First-principles data

r2SCAN meta-GGA run on tetragonal RbBrF [I4/mmm, no. 139] finished: average volume per atom = 26.7 Å³/atom
r²SCAN+SOC run on monoclinic Nb2NiBi [P2_1/m, no. 11] finished: average volume per atom = 18.3 Å³/atom
SOGGA11 run on orthorhombic Zr2N2Te [Immm, no. 71], biaxially strained by +3% in the (001) plane finished: average volume per atom = 20.0 Å³/atom
N12 run on orthorhombic SiCoGe [Pnma, no. 62], under uniaxial strain of +1% in the [010] direction finished: average volume per atom = 13.4 Å³/atom
DFT (PBEsol) run on monoclinic Sr2Zr3O8 [C2/m, no. 12] finished: average volume per atom = 15.1 Å³/atom
r²SCAN+rVV10 run on TiSn3S4Se4 [Pm], -3% uniaxial strain along [010] finished: average volume per atom = 23.8 Å³/atom
MACE-MPA-0 (machine-learned potential) run on PtAuSe2 [P2/m] finished: average volume per atom = 23.3 Å³/atom
PET-MAD-S 1.6 (machine-learned potential) run on tetragonal Ag5F4Br [I4/m, no. 87] finished: average volume per atom = 16.4 Å³/atom
HSE06 hybrid DFT run on Hg2BeSeTe2 [P3m1] finished: average volume per atom = 29.1 Å³/atom
DFT (PBEsol) run on trigonal ZnPbSeTe [P3m1, no. 156] finished: average volume per atom = 32.5 Å³/atom
DFT (PBEsol) run on orthorhombic Ga4AlInN6 [Cmmm, no. 65], under uniaxial strain of -1.6% in the [001] direction finished: average volume per atom = 9.8 Å³/atom
SevenNet-0 (machine-learned potential) run on ErAl2 [Fd-3m], +0.8% biaxial strain in the (001) plane finished: average volume per atom = 20.0 Å³/atom
LAK run on CaLi [Pm-3m] finished: average volume per atom = 32.3 Å³/atom
SCAN run on rhombohedral InLaPd2 [R-3m, no. 166] finished: average volume per atom = 22.2 Å³/atom [observed: InLaPd2 (P63/mmc): volume = 21.84 Å³/atom (293 K, diffraction)]
r2SCAN meta-GGA run on rhombohedral CdAl4Sb4S [R3m, no. 160] finished: average volume per atom = 28.8 Å³/atom
r2SCAN meta-GGA run on trigonal Sr3Cu2Zn2As4 [P-3m1, no. 164], biaxially strained by +1.2% in the (0001) plane finished: average volume per atom = 22.8 Å³/atom